Computed values

With DFT (PBEsol), we obtain for Ge2Si (P3m1) (+4.5% biaxial strain in the (0001) plane) an ε_zz (z normal to the (0001) plane) of -1.749 %.
With DFT (PBEsol), we obtain for Nb2CN (R-3m) (+1.5% biaxial strain parallel to (10-10)) an ε_zz (z normal to the (10-10) plane) of -1.018 %.
Calculations on ordered Sc0.4In0.4Ga0.2N (Cm) with DFT (PBEsol) yield an electron band mass of 0.20 mₑ.
Calculations on TiSiN2O (Cc) (-0.5% uniaxial deformation along [001]) with DFT (PBEsol) yield a length of lattice vector a of 9.550 Å, a lattice constant b of 5.818 Å, a lattice parameter c of 5.061 Å, a ρ_calc of 2.834 g/cm3, a mean nearest-neighbor separation of 1.709 Å and a shortest Ti–X distance (X in the first shell) of 1.811 Å.
Calculations on FeCo3Ni3Ge (iron cobalt nickel germanide) (P4mm) with DFT (PBEsol) yield an electronic density of states near the Fermi level (within about 0.2 eV) of 0.930 states/eV per atom, a spin polarization near E_F of -36.83 % and a largest atomic spin magnetic moment of 2.504 Bohr magnetons.
With r2SCAN meta-GGA, we obtain for tetragonal potassium hexachlorostannate (P4/mnc) (-1.5% uniaxial deformation along [001]) a mean transverse strain ε_trans of 0.562 %.
With DFT (PBEsol), we obtain for kalsilite (KAlSiO4) (P63) (remark: without LO-TO splitting) a highest optical phonon frequency at Γ of 1100 cm-1.
With MACE-MPA-0 (machine-learned potential), we obtain for the Mn-Au-In compound Mn2AuIn (P4/mmm) a mean atomic volume of 17.1 Å³ per atom.
With DFT (PBEsol), we obtain for ordered Cd0.5Zn0.5WO4 (P2) a shortest Cd–X distance (X in the first shell) of 2.197 Å and a d_max from Cd to its first coordination shell of 2.334 Å.
Calculations on SnCdSeTe (P4/mmm) with r2SCAN meta-GGA yield an E_f of -0.41 eV atom⁻¹.
With RPBE+D3, we obtain for AuAg3In4 (P3m1) an electronic density of states near the Fermi level (within about 0.2 eV) of 0.322 states/eV per atom.
With r2SCAN meta-GGA, we obtain for ordered In0.5Ga0.5Se0.25Te0.75 (Fmm2) an E_f of -0.29 eV atom⁻¹.
With DFT (PBE), we obtain for cobalt monogermanide (R-3m) (+1% (11-20) biaxial strain, out-of-plane dimension fixed) a net spin moment of 0.16 μ_B/atom.
With LAK, we obtain for the Li-Cu-Sn compound LiCuSn2 (P-3m1) a calculated energy band gap of 0.00 eV.
With r²SCAN+D3(BJ), we obtain for ordered Cd0.5Zn0.5SnO2 (Pmm2) (under 6 GPa pressure) an electronic density of states near the Fermi level (within about 0.2 eV) of 0.105 states/eV per atom.
With PET-OMat-S (machine-learned potential), we obtain for the Th-Ru compound ThRu2 (Fd-3m) a Hill-averaged shear modulus G_H of 6.61 GPa, a modulus of elasticity (Hill average) of 19.56 GPa, an elastic constant C11 of 168.1 GPa, an elastic constant C12 of 161.1 GPa, an elastic constant C44 of 10.11 GPa and a Poisson's ratio (Hill) of 0.480.
With revPBE, we obtain for ScGaN2 (Fd-3m) (remark: doubtful: it includes the strain energy of another functional's geometry) an energy relative to the R-3m ordering of 4.496 meV atom⁻¹.
Calculations on silver copper sulfide (Cmcm) (-2.4% biaxial strain parallel to (010)) with PET-OMAD-S+D3(BJ) (machine-learned potential) (remark: doubtful: it relaxed to a cell whose proportions differ from the given one's by over 8%) yield an energy relative to the unstrained structure of 6.174 meV atom⁻¹ and a ⟨σ_∥⟩ (tension positive) of -2.525 GPa.
With DFT (PBEsol), we obtain for LaBiAl2O6 (lanthanum bismuth aluminum oxide) (I-42m) a mean atomic volume of 10.7 Å³ per atom.
Calculations on lithium zinc antimonide (P4/nmm) with DFT (PBE) (remark: doubtful) yield an electronic density of states near the Fermi level (within about 0.2 eV) of 0.080 states/eV per atom.
With DFT-LDA, we obtain for FeCoNi (P3m1) a net spin moment of 1.53 μ_B/atom. When Fe0.333Co0.333Ni0.333 (alloy, Fm-3m) is measured, the saturation moment per atom is 1.702 μB (5 K, SQUID magnetometry).
Calculations on a sheet of MoSeTe with DFT (PBEsol) (remark: doubtful) yield an E_vac − E_CBM of 4.14 eV.
With DFT (PBEsol), we obtain for Pb4SnTe5 (I4/mmm) an E_f of -0.36 eV atom⁻¹.
With SevenNet-0 (machine-learned potential), we obtain for Na3Cl2Br (P-6m2) (+1.5% biaxial strain in the (0001) plane) a mean atomic volume of 25.4 Å³ per atom.
Calculations on ScCr6AlGe5 (scandium chromium aluminum germanide) (P-6m2) with DFT (PBE) yield an E_f of -0.21 eV atom⁻¹.
Calculations on ordered Zr0.5Ti0.5Si (Pmn21) with TPSS (remark: doubtful: it includes the strain energy of another functional's geometry) yield an E_f of -0.90 eV atom⁻¹.
With MACE-MPA-0 (machine-learned potential), we obtain for LaYAl2O6 (Imm2) a K_0 of 187 GPa.
Calculations on a 2D form of indium monoselenide with DFT (PBEsol) yield an electron band mass of 0.17 mₑ.
With SevenNet-l3i5 (machine-learned potential), we obtain for the Co-Pd-Ni compound CoPd3Ni2 (C2/m) (-3% uniaxial deformation along [001]) an energy relative to the unstrained structure of 5.665 meV atom⁻¹ and a uniaxial stress σ (positive in tension) of -4.239 GPa.
Calculations on Sc2GaIn3N6 (scandium gallium indium nitride) (Cm) (-3% (100) biaxial strain, out-of-plane dimension fixed) with DFT (PBEsol) yield an energy relative to the unstrained structure of 32.64 meV atom⁻¹ and a ⟨σ_∥⟩ (tension positive) of -16.16 GPa.
Calculations on the Ta-Ag-Cu compound Ta2AgCu3 (P3m1) with optB86b-vdW yield an electronic density of states near the Fermi level (within about 0.2 eV) of 0.641 states/eV per atom.
With DFT (PBEsol), we obtain for 21R-SiC (R3m) (+1.5% uniaxial strain along [0001], other dimensions held) a hole conductivity effective mass (directional harmonic mean) of 0.697 mₑ, an energy relative to the unstrained structure of 3.838 meV atom⁻¹ and a uniaxial stress σ (positive in tension) of 7.917 GPa. In experiments on unstrained SiC (4H, P63mc), the hole mass is 1 m_e (density-of-states).